(010) orthorhombic In2AlPAs2 surface (Imm2, orthorhombic), film 18.7 angstroms in thickness
functional: SCAN
remark: doubtful: it includes the strain energy of another functional's geometry
surface formation energy: 0.6 J/m^2

trigonal PtSeTe (P3m1, trigonal), phosphorus on the selenium site, substituted fraction x = 1/9
functional: DFT (PBE)
substitutional energy: 0.4 eV

Ga2Al2Sb3As (Fmm2)
functional: PET-OMAD-S (machine-learned potential)
heat of formation: -0.2 eV/atom

trigonal InGa3Se2S2 (P3m1, trigonal)
functional: PBE+D3(BJ)
heat of formation: -0.6 eV/atom

InGa2PAs2 (Imm2), (100) surface, 4.0 Å film
functional: HSE06@PBE
theoretical band-gap energy: 2.2 eV

rhombohedral MoSTe (R3m, rhombohedral)
functional: DFT (r2SCAN)
theoretical band-gap energy: 0.6 eV

tetragonal Cu2TlTe2 (I4/mmm, tetragonal), cadmium on the copper site, substituted fraction x = 1/10
functional: DFT (PBEsol)
density of states within about 0.4 eV of the Fermi energy: 0.344 states/eV per atom

tetragonal NbV4Si3 (I4/mcm, tetragonal)
functional: vdW-DF2
heat of formation: -0.3 eV/atom

PdHg, (110) film, about 11 Å thick
functional: DFT (PBE)
vacuum work function: 3.9 eV

rhombohedral Co4NiSi10 (R-3m, rhombohedral)
functional: MACE-MPA-0 (machine-learned potential)
polycrystalline shear modulus in the Voigt-Reuss-Hill approximation: 68.75 GPa
E_Hill: 183.9 GPa
C11: 305.9 GPa
C12: 141.5 GPa
C13: 118.2 GPa
C33: 328.2 GPa

orthorhombic Li3PSe2S2 (Fmm2, orthorhombic)
functional: SevenNet-0+D3(BJ) (machine-learned potential)
bulk modulus B0: 27 GPa

tetragonal RuSn2 (I4/mcm, tetragonal)
functional: DFT (PBEsol)
density of states within about 0.4 eV of the Fermi energy: 0.634 states/eV per atom

chalcopyrite LiInTe2, nickel on the lithium site, substituted fraction x = 1/8
functional: DFT (r2SCAN)
cell parameter a: 6.420 Å
cell length c: 12.71 Å
mean dopant–neighbour distance over the 4 closest atoms: 2.561 Å
relative variation of the volume per atom: -1.925 %

(100) tetragonal TiNbO4 surface (I-4m2, tetragonal), film 7.9 angstroms in thickness
functional: DFT (PBEsol)
remark: doubtful: it includes the strain energy of another functional's geometry
surface formation energy: 0.7 J/m^2

(11-20) trigonal ordered Mg0.5Zn0.5O surface (P3m1, trigonal), film 6.6 angstroms in thickness
functional: DFT (PBEsol)
EA: 3.3 eV

(11-20) hexagonal AlB2 surface (P6/mmm, hexagonal), film 12.0 angstroms in thickness
functional: PET-OMAD-S (machine-learned potential)
surface formation energy: 2.1 J/m^2

monoclinic AuTlI4 (P21/c, monoclinic), ultrathin sheet, 1-layer
functional: DFT (PBE)
EA: 5.2 eV

ferroelectric LiTaO3
functional: DFT (PBE)
cell volume per atom: 11 Å³ per atom
experiment: volume 10.57 Å³/atom (293 K, diffraction)

fcc La (Fm-3m), (001) surface, 20.4 Å film
functional: DFT (PBEsol)
surface formation energy: 0.8 J/m^2

trigonal PtS2 (P-3m1, trigonal), ultrathin sheet, 3-layer-thick film
functional: hybrid DFT (HSE06)
EA: 4.8 eV

(110) orthorhombic TiMnGa2 surface (Pmmm, orthorhombic), film 8.8 angstroms in thickness
functional: DFT (PBEsol)
vacuum work function: 4.5 eV

trigonal TiSSe (P3m1, trigonal), ultrathin sheet, 1-layer
functional: optB88-vdW
vacuum work function: 5.5 eV

Mo2ReS5Se, sheet
functional: DFT (PBEsol)
remark: doubtful
density of states within about 0.4 eV of the Fermi energy: 0.370 states/eV per atom

SrAl4, (100) thin film, around 9 angstroms thick, outermost strontium swapped out for barium
functional: DFT (PBEsol)
vacuum work function: 3.5 eV

monoclinic ordered Ge0.5Si0.5O2 (C2, monoclinic)
functional: DFT (PBE)
cell volume per atom: 17 Å³ per atom

(010) orthorhombic Hg2ZnSTe2 surface (Imm2, orthorhombic), film 6.6 angstroms in thickness
functional: PBE+D3
E_vac − E_VBM: 4.6 eV

rhombohedral InAlSbBi (R3m, rhombohedral), neutral aluminum on the antimony site, 28-atom simulation cell, with respect to the elemental phases
functional: DFT (PBE)
formation enthalpy: 1.8 eV

Sn2GeSe6, neutral tin on the selenium site (next to 1 Ge and 2 Sn) in a sheet, supercell of 27 atoms
functional: HSEsol
remark: doubtful
EA: 4.6 eV

(11-20) rhombohedral InAlPAs surface (R3m, rhombohedral), film 8.1 angstroms in thickness
functional: hybrid DFT (HSE06)
E_vac − E_VBM: 5.7 eV

TiNI, sheet
functional: DFT (LDA)
E_vac − E_VBM: 5.6 eV

AlB2-type YB2 (P6/mmm), C substituting for B, under -1% of biaxial strain in the (0001) plane, 1 in 16
functional: TPSS
density of states within about 0.4 eV of the Fermi energy: 0.323 states/eV per atom

monoclinic Mg6GaAl3O12 (Cm, monoclinic)
functional: DFT (PBE)
density ρ: 3.364 g/cm³
average nearest-neighbor distance ⟨dNN⟩: 1.943 Å
cell parameter a: 27.37 Å
cell parameter along the b axis: 3.193 Å
cell length c: 5.532 Å
interaxial angle β in the conventional cell: 93.86 degrees